Calculations on AuRhO2 [R-3m, rhombohedral] with optB88-vdW (remark: without LO-TO splitting) yield a highest optical phonon frequency at Γ of 620 cm-1. Calculations on HgZn4SeTe4 [R3m] with Stillinger-Weber (force field) (remark: without LO-TO splitting) yield a highest optical phonon frequency at Γ of 301 cm-1. Calculations on wurtzite GaAs [P63mc] (-3% biaxial strain in the (11-20) plane) with PET-OMAD-S+D3(BJ) (machine-learned potential) (remark: without LO-TO splitting) yield a highest optical phonon frequency at Γ of 282 cm-1. When GaAs (P63mc) is measured, the highest zone-centre phonon is 267 cm⁻¹ (nanostructure, Raman scattering at room temperature). Calculations on Ca4Fe [Pm-3m, cubic] (with the lattice vectors of Ca4Pt) with HISS (remark: doubtful: the run may have ended in a false, metastable or unconverged electronic or spin state; without LO-TO splitting) yield a highest optical phonon frequency at Γ of 237 cm-1. With HSE06, we obtain for BaLa2Ni [R3m, rhombohedral] (remark: without LO-TO splitting) a highest optical phonon frequency at Γ of 142 cm-1. With GGA-PBEsol, we obtain for LaGe2TaO8 [I-4, tetragonal] (remark: without LO-TO splitting) a highest optical phonon frequency at Γ of 765 cm-1. Calculations on Sr2PdAl [R3m, rhombohedral] with GGA-PBEsol (remark: without LO-TO splitting) yield a highest optical phonon frequency at Γ of 284 cm-1. Calculations on B4P2AsSb [Pmm2, orthorhombic] (under 15 GPa) with GGA-PBEsol (remark: without LO-TO splitting) yield a highest optical phonon frequency at Γ of 817 cm-1.